| compound | symmetry | case | method | remark | result | measured |
|---|---|---|---|---|---|---|
| CrBr2 | P-1 | +0.5% biaxial strain in the (001) plane | PBE+D3(BJ) | doubtful: the k-points may have missed a band edge, or a crossing of bands | electron band mass 1.51 m0 | - |
| Sn3Si5 | C2/c | -2.4% uniaxial strain along [100] | PBE0@PBE | - | calculated minimum vertical band gap 1.556 eV | - |
| Cd2Zn2S3Se | R3m | +3% [0001] uniaxial strain, lateral dimensions fixed | DFT (PBEsol) | - | strain energy per atom 6.930 meV/atom; uniaxial stress σ (positive in tension) 3.487 GPa | - |
| Al2CS | R3m | +1% uniaxial strain parallel to [11-20] | DFT-LDA | - | lowest optical phonon frequency at Γ (imaginary shown as negative) 143.0 cm-1 | - |
| ordered Mg0.375Zn0.625O | P3m1 | - | HSE06@PBE | - | calculated minimum vertical band gap 3.141 eV | - |
| AuAg2In2 | Aea2 | at 8 GPa | DFT (PBEsol) | doubtful | density of states within about 0.2 eV of the Fermi energy 0.363 states/eV per atom | - |
| ZrMoSi4 | P2 | - | DFT (PBE) | - | lattice constant a 4.815 Å; lattice constant b 6.647 Å; lattice parameter c 8.454 Å; density ρ 5.515 g/cm^3; nearest-neighbor distance averaged over all atoms 2.578 Å; cell angle beta (conventional cell) 90.46 ° | - |
| Zn2SeTe | P-4m2 | +1% uniaxial strain along [110] | DFT (PBE) | - | avg. transverse strain ε_T -0.352 % | - |
| Cs2Au2Zr2PN3 | Fmm2 | - | DFT (PBEsol) | - | density ρ 5.787 g/cm^3; nearest-neighbor distance averaged over all atoms 2.253 Å; lattice constant a 7.133 Å; lattice constant b 8.776 Å; lattice parameter c 16.78 Å; average distance from the Cs site to its 2 nearest neighbors 2.937 Å | - |
| VOBrI | - | freestanding sheet | DFT (PBEsol) | - | largest single-site spin moment (m_max) 0.726 Bohr magnetons | - |
| Pt3NiAl4 | R3 | +1.5% uniaxial strain parallel to [11-20] | DFT (PBE) | - | strain energy per atom 1.854 meV/atom; uniaxial stress σ (positive in tension) 2.811 GPa | - |
| Sn2PbZrO6 | Fm-3m | - | DFT (PBEsol) | - | calculated VBM–CBM gap 1.74 eV | - |
| Zn2Al5 | C2/m | -1.5% (001) biaxial strain | MACE-MPA-0 (machine-learned potential) | - | strain energy per atom 2.084 meV/atom; average in-plane stress (tensile positive) -1.391 GPa | - |
| Mn3Ge | Pm-3m | - | PET-OMat-S (machine-learned potential) | - | average volume per atom 12.2 Å3/atom | - |
| ordered Si0.5Sn0.5 | R3m | under biaxial strain of -1.5% in the (0001) plane, other dimensions fixed | DFT (PBEsol) | - | density of states within about 0.2 eV of the Fermi energy 0.148 states/eV per atom; average in-plane stress (tensile positive) -2.209 GPa | - |
| W2MoS3Se3 | - | freestanding sheet, both in-plane lattice constants changed by +2% | DFT (PBEsol) | doubtful | CBM depth below vacuum 4.15 eV | - |
| AgAu3O2 | R-3m | - | DFT (PBEsol) | - | reciprocal of the direction-averaged inverse hole effective mass 0.297 m0 | - |
| PtCu2Al3 | Fmm2 | - | DFT (PBEsol) | - | calculated VBM–CBM gap 0.00 eV | - |
| MoRu | P-6m2 | -1.2% (0001) biaxial strain | MACE-MPA-0 (machine-learned potential) | without LO-TO splitting | maximum zone-center phonon frequency (no LO-TO splitting) 122 cm-1 | - |
| Sc3InGaN5 | I4mm | +0.5% uniaxial strain parallel to [001] | DFT (PBEsol) | - | lattice constant a 3.158 Å; lattice parameter c 22.45 Å; density ρ 5.776 g/cm^3; nearest-neighbor distance averaged over all atoms 2.171 Å; shortest bond length from Sc to its first coordination sphere 2.132 Å; longest Sc–X distance (X = first-shell neighbor) 2.353 Å | - |
| Hf2GeSiO8 | Imm2 | - | DFT (PBE) | - | electron band mass 0.40 m0 | - |
| CoSb2 | Pa-3 | - | MACE-MPA-0 (machine-learned potential) | - | lowest optical phonon frequency at Γ (imaginary shown as negative) 66.78 cm-1 | - |
| B2 ScCu | - | - | DFT (PBE) | - | bulk elastic modulus 88 GPa | - |
| Mg3CdZn2O6 | P3m1 | - | PBE+D3(BJ) | - | reciprocal of the direction-averaged inverse hole effective mass 0.869 m0 | - |
| AgNa7O4 | R-3m | - | WC | - | electron band mass 0.44 m0 | - |
| Al2PAs | R-3m | -1% biaxial strain in the (0001) plane | DFT (PBE) | - | density of states within about 0.2 eV of the Fermi energy 0.305 states/eV per atom; mean carrier speed at the Fermi energy 7.327 10⁵ m/s; strain energy per atom 1.913 meV/atom; average in-plane stress (tensile positive) -1.779 GPa | - |
| LaNbN2Br2 | Pmm2 | - | DFT (PBEsol) | doubtful | reciprocal of the direction-averaged inverse hole effective mass 0.862 m0 | - |
| Ba2YInTe5 | Cmc21 | - | optB88-vdW | - | calculated VBM–CBM gap 0.67 eV | band gap = 1.36 eV (powder, diffuse reflectance) |
| Ga2Sn | P63/mmc | - | revTPSS | doubtful | density of states within about 0.2 eV of the Fermi energy 0.361 states/eV per atom | - |
| TiPtNi2Si4 | Pm | - | DFT (PBEsol) | - | density of states within about 0.2 eV of the Fermi energy 0.343 states/eV per atom | - |
| HfSi3O8 | P3m1 | - | DFT (PBEsol) | - | average volume per atom 20.0 Å3/atom | - |
| Ge2CO6 | C2 | - | PBE+rVV10L | - | average volume per atom 11.3 Å3/atom | - |